YOI (P4/nmm)
functional: PBE+D3(BJ)
m$_h$* (harmonic average over directions): 0.646 mₑ

Fe-Co-Pd compound FeCo$_2$Pd (P4/mmm)
functional: PET-OMat-S (machine-learned potential)
bulk modulus B: 169 GPa

Y-Cd compound YCd$_3$ (Fm-3m), at 1 GPa
functional: r2SCAN
density of electronic states g(E) within roughly 0.2 eV on either side of the Fermi level: 0.297 states/eV per atom
Fermi-surface average of v$_F$: 9.082 10⁵ m/s

calcium bismuth tantalum oxide Ca$_2$BiTaO$_6$ (P2$_1$/c)
functional: PBE
m$_e$*: 0.57 mₑ

Cu$_2$PbSiO$_4$ (Pmmm)
functional: PBE+D3(BJ)
enthalpy of formation: -0.9 eV atom⁻¹

titanium nickel gallium phosphide Ti$_2$Ni$_2$GaP (R3m)
functional: r2SCAN
calculated minimum direct band gap: 0.656 eV

ordered MnS$_{0.5}$Se$_{0.5}$ (P4mm), +0.5% (001) biaxial strain
functional: rVV10
cell volume per atom: 21 Å^3/atom

lanthanum lutetium scandium oxide LaLuSc$_2$O$_6$ (R3)
functional: PBEsol
cell volume per atom: 14 Å^3/atom

bismuth tantalum selenide BiTaSe$_4$ (C2/c)
functional: PET-MAD-S 1.6 (machine-learned potential)
remark: doubtful: it relaxed to a cell whose proportions differ from the given one's by over 8%
cell volume per atom: 29 Å^3/atom

lanthanum palladium arsenide La$_3$Pd$_3$As$_4$ (I-43d)
functional: PBEsol
density of electronic states g(E) within roughly 0.4 eV on either side of the Fermi level: 0.773 states/eV per atom

ordered Si$_{0.5}$Ge$_{0.5}$O$_2$ (P2$_1$/c), +0.75% (001) biaxial strain
functional: rigid-ion Morse (force field)
strain energy: 1.413 meV/atom
mean in-plane normal stress in the tension-positive convention: 3.216 GPa

Cd2Os2O7 (Fd-3m), -3% uniaxial strain along [111], other dimensions held
functional: r2SCAN
density of electronic states g(E) within roughly 0.4 eV on either side of the Fermi level: 0.542 states/eV per atom
strain energy: 12.01 meV/atom
stress along the uniaxial loading direction (positive for tension): -10.29 GPa

niobium molybdenum arsenide NbMoAs$_4$ (Cm), -1.2% [010] uniaxial strain
functional: r2SCAN
density of electronic states g(E) within roughly 0.2 eV on either side of the Fermi level: 0.450 states/eV per atom
strain energy: 1.270 meV/atom
stress along the uniaxial loading direction (positive for tension): -1.975 GPa

magnesium tin oxide MgSn$_5$O$_6$ (P4mm), -0.75% (001) biaxial strain
functional: r2SCAN+D3(BJ)
m$_e$*: 0.37 mₑ

ordered Mg$_{0.5}$Zn$_{0.5}$O (P-4m2), shear strain of +1.8% between the [110] and [001] directions
functional: PET-OMat-S (machine-learned potential)
remark: without LO-TO splitting
top zone-centre optical mode: 591 cm-1

NiAs-type molybdenum mononitride, at 2.5 GPa
functional: PBE
cell volume per atom: 10 Å^3/atom
experiment: MoN (P63mc) at ambient pressure: volume 10.01 Å³/atom (diffraction)

Ga4NPSb2 (R3m), at 1 GPa
functional: r2SCAN
density of electronic states g(E) within roughly 0.2 eV on either side of the Fermi level: 0.123 states/eV per atom

hafnium tungsten oxide HfWO$_4$ (Cmmm), at the lattice parameters of HfVO$_4$
functional: LAK
density of electronic states g(E) within roughly 0.2 eV on either side of the Fermi level: 0.695 states/eV per atom

Al-Cu-Sn compound Al$_2$CuSn (P4mm)
functional: PET-MAD-S 1.6 (machine-learned potential)
enthalpy of formation: 0.1 eV atom⁻¹

Sc$_4$N$_3$F$_3$ (C2), -1% [100] uniaxial strain
functional: PBEsol
m$_h$* (harmonic average over directions): 2.715 mₑ
strain energy: 0.347 meV/atom
stress along the uniaxial loading direction (positive for tension): -0.842 GPa

Ta$_3$Se$_5$S, 2D form
functional: PBE
mean nearest-neighbour distance: 2.552 Å
distance between the outermost atomic planes: 3.414 Å
lattice parameter a: 5.974 Å
⟨d⟩ from the Ta site to its 6 NNs: 2.592 Å

lutetium scandium aluminum oxide Lu$_2$ScAlO$_6$ (R-3), 64% unlike-species pairs, R-3 ordering
functional: MACE-MPA-0 (machine-learned potential)
enthalpy of formation: -3.5 eV atom⁻¹

ThGeO4 (I41/a), -1.5% biaxial strain in the (001) plane
functional: PBEsol
strain energy: 5.545 meV/atom
mean in-plane normal stress in the tension-positive convention: -4.743 GPa

barium zirconium tantalum oxide Ba$_2$ZrTaO$_6$ (P4/mmm), +1% [100] uniaxial strain
functional: PBE
unit-cell parameter c: 8.357 Å
ρ: 7.282 g/cm^3
mean nearest-neighbour distance: 2.244 Å
shortest O–X distance (X in the first shell): 2.027 Å
maximum first-shell bond length around oxygen: 2.152 Å
average Poisson strain: -0.217 %